DFT results

Calculations on MgP4O8 [P-1] with MACE-MPA-0 (machine-learned potential) yield a bulk modulus of 26 GPa. Calculations on Cd2In3MgSc6 [#12] with PET-OMat-S (machine-learned potential) yield a bulk modulus of 64 GPa. Calculations on N4V3W [#156] with HSE06 yield a bulk modulus of 285 GPa. Calculations on AlCaNi3Zn [#10] with PET-OMat-S (machine-learned potential) yield a bulk modulus of 102 GPa. With PBEsol, we obtain for AgCu3Ti2 [#187] a bulk modulus of 147 GPa. Experimentally, MoP2 (Cmc21) has a bulk modulus of 238 GPa (equation-of-state fit to compression data). With HSE06, we obtain for MoP2 (molybdenum diphosphide) [#12] a bulk modulus of 204 GPa. With rVV10, we obtain for Se8Te3W [#166] a bulk modulus of 32 GPa. Calculations on Cd6S5Se [C222] with PBEsol yield a bulk modulus of 60 GPa. Calculations on InN5Sc3Y [#44] with PBEsol yield a bulk modulus of 194 GPa. Calculations on CuIrLa [#187] with PBEsol yield a bulk modulus of 111 GPa. With PET-OMat-S (machine-learned potential), we obtain for Cd2Hg5Te7 [R3m] a bulk modulus of 34 GPa. Calculations on Mg3RhAg2 [P4/mmm] with PBEsol yield a bulk modulus of 84 GPa.